crystal, space group, case, method, remark, result, measured
Er3Pt2, P-3m1, compare: mixture, PBEsol, 4f levels left out, PBEsol equilibrium volume 23.06 Å³/atom; E_f (PBEsol) -1.057 eV per atom, -
trigonal LiBaHTe, P3m1, compare: mixture, PBEsol, -, PBEsol equilibrium volume 22.53 Å³/atom; E_f (PBEsol) -1.127 eV per atom, -
cubic LiMgPtSb, F-43m, compare: mixture, PBEsol, -, PBEsol equilibrium volume 16.84 Å³/atom; E_f (PBEsol) -0.617 eV per atom, -
3R-zinc indium sulfide, -, compare: structure, PBEsol, -, PBEsol equilibrium volume 22.51 Å³/atom; E_f (PBEsol) -0.591 eV per atom, volume 22.65 Å³/atom (diffraction)
tetragonal CaMg₂Al₂₀, P4/nmm, compare: mixture, PBEsol, -, PBEsol equilibrium volume 17.43 Å³/atom; E_f (PBEsol) -0.023 eV per atom, -
monoclinic IrB₃S₃, Cm, compare: mixture, PBEsol, -, PBEsol equilibrium volume 11.92 Å³/atom; E_f (PBEsol) -0.365 eV per atom, -
tetragonal TaSiSb, P4/nmm, compare: mixture, PBEsol, -, PBEsol equilibrium volume 17.88 Å³/atom; E_f (PBEsol) -0.387 eV per atom, -
β-lithium nitride, -, compare: structure, PBEsol, -, PBEsol equilibrium volume 8.41 Å³/atom; E_f (PBEsol) -0.406 eV per atom, "Li3N (P6/mmm): volume 11.36 Å³/atom (diffraction), formation enthalpy -164.6 kJ/mol (298 K)"
hexagonal ThRu₃Si₂, P6/mmm, compare: mixture, PBEsol, -, PBEsol equilibrium volume 16.08 Å³/atom; E_f (PBEsol) -0.750 eV per atom, -
KVO2(OH)2, Fdd2, compare: mixture, PBEsol, -, PBEsol equilibrium volume 13.28 Å³/atom; E_f (PBEsol) -1.895 eV per atom, -
hexagonal Er₅Pt₃, P6₃/mcm, compare: mixture, PBEsol, 4f levels left out, PBEsol equilibrium volume 22.12 Å³/atom; E_f (PBEsol) -1.023 eV per atom, -
orthorhombic NaVO₂(OH)₂, Fdd2, compare: mixture, PBEsol, -, PBEsol equilibrium volume 11.02 Å³/atom; E_f (PBEsol) -1.840 eV per atom, -
Rh3PbB, Pm-3m, compare: mixture, PBEsol, -, PBEsol equilibrium volume 14.16 Å³/atom; E_f (PBEsol) -0.195 eV per atom, -
LaCO, C2/m, compare: mixture, PBEsol, -, PBEsol equilibrium volume 16.75 Å³/atom; E_f (PBEsol) -1.891 eV per atom, formation enthalpy -1339 kJ/mol for La2O2C2 (CO equilibrium pressure over La2O3 + C)
orthorhombic BaAl₃, Cmcm, compare: mixture, PBEsol, -, PBEsol equilibrium volume 25.25 Å³/atom; E_f (PBEsol) -0.217 eV per atom, -
spinel MgRh₂O₄, -, compare: mixture, PBEsol, -, PBEsol equilibrium volume 11.07 Å³/atom; E_f (PBEsol) -1.310 eV per atom, volume 11.08 Å³/atom (diffraction)
rhombohedral Na₄BaO₃, R-3, compare: mixture, PBEsol, -, PBEsol equilibrium volume 15.82 Å³/atom; E_f (PBEsol) -1.511 eV per atom, -
hexagonal TaWSi₄, P6₂22, compare: mixture, PBEsol, -, PBEsol equilibrium volume 13.78 Å³/atom; E_f (PBEsol) -0.481 eV per atom, -
orthorhombic Ni₂Sb, Pnma, compare: mixture, PBEsol, -, PBEsol equilibrium volume 13.68 Å³/atom; E_f (PBEsol) -0.107 eV per atom, -
trigonal dichromium nitride, P-31m, compare: mixture, PBEsol, -, PBEsol equilibrium volume 9.34 Å³/atom; E_f (PBEsol) -0.536 eV per atom; maximum local magnetic moment (PBEsol) 0.00 μB, "volume 9.97 Å³/atom (diffraction), formation enthalpy -27.3 kcal/mol (298 K)"
ZrTi2Ga, Cmcm, compare: mixture, PBEsol, -, PBEsol equilibrium volume 17.78 Å³/atom; E_f (PBEsol) -0.345 eV per atom; maximum local magnetic moment (PBEsol) 0.00 μB, -